Calculated properties

Compound	Space group	Case	experiment	Functional	Result
O4 Pt1 Sn1	P2/m, #10	-	-	DD-r2SCANH	calculated minimum direct band gap 1.685 eV
ordered Mg₀.₂₅Zn₀.₇₅S	P-4m2, #115	in the CdZn₃S₄ lattice	Mg0.25Zn0.75S (alloy, P63mc): band gap 3.95 eV (film, 300 K, optical transmission)	evGW0@r2SCAN	calculated minimum direct band gap 3.910 eV
Ba3 O9 Ti1 Zr2	P-3m1, #164	-	-	HSE06	calculated minimum direct band gap 4.314 eV; hole effective mass m_h* harmonically averaged over directions 1.186 m0
Mg1 Se2	Pnnm, #58	-	-	DD-PBE0	calculated minimum direct band gap 2.071 eV
Ga4 Hg1 P4 Se1	R3m, #160	-	-	r2SCAN	calculated minimum direct band gap 1.195 eV
Cl6 Rb2 Si1	Fm-3m, #225	-	-	HSE06	calculated minimum direct band gap 4.747 eV
SrIn2O4	Pnma	-	band gap 3.8 eV (orthorhombic, powder, UV-vis diffuse reflectance)	r2SCAN	calculated minimum direct band gap 2.648 eV
anticotunnite lithia	-	+1.2% isotropic strain within the (001) plane	-	PBE0	calculated minimum direct band gap 8.093 eV